DFT results

r2SCAN run on RbPbH2 (space group No. 5) finished: average distance from the Pb site to its 2 nearest neighbors = 1.891 Å
HSE06 run on Tl3H2Cl (space group No. 71), at 1.5 GPa finished: cell volume per atom = 21 A^3/atom
PBEsol run on LaAuInGa2 (space group No. 5) finished: cell volume per atom = 22 A^3/atom
r2SCAN+rVV10 run on VNi2Ag (space group No. 123) finished: heat of formation = 0.1 eV per atom
PET-OMat-S (machine-learned potential) run on CdTlAsSe (space group No. 160) finished: arithmetic mean of the Voigt and Reuss shear moduli = 16.30 GPa, E_Hill = 43.04 GPa, elastic modulus C11 = 67.49 GPa, elastic modulus C12 = 29.61 GPa, elastic modulus C13 = 23.55 GPa, elastic modulus C33 = 70.15 GPa
MACE-MPA-0 (machine-learned potential) run on Zr4AgGa (space group No. 97), [100] axis strained uniaxially by -0.8% finished: strain energy = 0.107 meV atom⁻¹, applied uniaxial stress (σ > 0 for tension) = -0.206 GPa
MS1 run on ZrNb3O6 (space group No. 148) finished: heat of formation = -2.8 eV per atom
HSE06 run on Li2InAlSe4 (space group No. 82) finished: calculated electronic band gap = 3.2 eV
HSE06 run on MgZnSi2P4 (space group No. 82) finished: calculated electronic band gap = 2.0 eV
HSEsol run on HfZr2Se3Te3 (space group P3m1) finished: density of electronic states g(E) within roughly 0.2 eV on either side of the Fermi level = 0.129 states/eV per atom
PBEsol run on Sr4SbTe2Cl (space group I4/mmm), -2.4% biaxial strain in the (100) plane finished: strain energy = 11.24 meV atom⁻¹, mean biaxial stress (tension positive) = -2.315 GPa
r2SCAN run on CrB-type YGe finished: largest Ge–ligand distance in the first coordination shell = 3.212 Å
PET-MAD-S 1.6 (machine-learned potential) run on RbAgF5 (space group No. 12) finished: heat of formation = -1.7 eV per atom
HSE06 run on Sr2PdGa3 (space group No. 187) finished: elastic modulus C33 = 40.34 GPa, elastic modulus C44 = 25.71 GPa, Poisson's ratio from the Hill-averaged bulk and shear moduli = 0.313, polycrystalline P-wave velocity = 3.644 km s⁻¹, transverse elastic wave velocity in the polycrystal = 1.901 km s⁻¹, Debye temperature from elastic constants = 215.7 K
GFN1-xTB (tight binding) run on Al8As7Sb (space group No. 115) finished: cell volume per atom = 22 A^3/atom
HSE06 run on HfZrB4 (space group No. 191) finished: density of electronic states g(E) within roughly 0.2 eV on either side of the Fermi level = 0.080 states/eV per atom, arithmetic mean of the Voigt and Reuss shear moduli = 262.5 GPa, E_Hill = 587.4 GPa, elastic modulus C11 = 628.7 GPa, elastic modulus C12 = 54.89 GPa, elastic modulus C13 = 117.8 GPa [experimental value: HfZrB4 (alloy, P6/mmm): Young's modulus = 528.2 GPa (98% dense, micro-indentation)]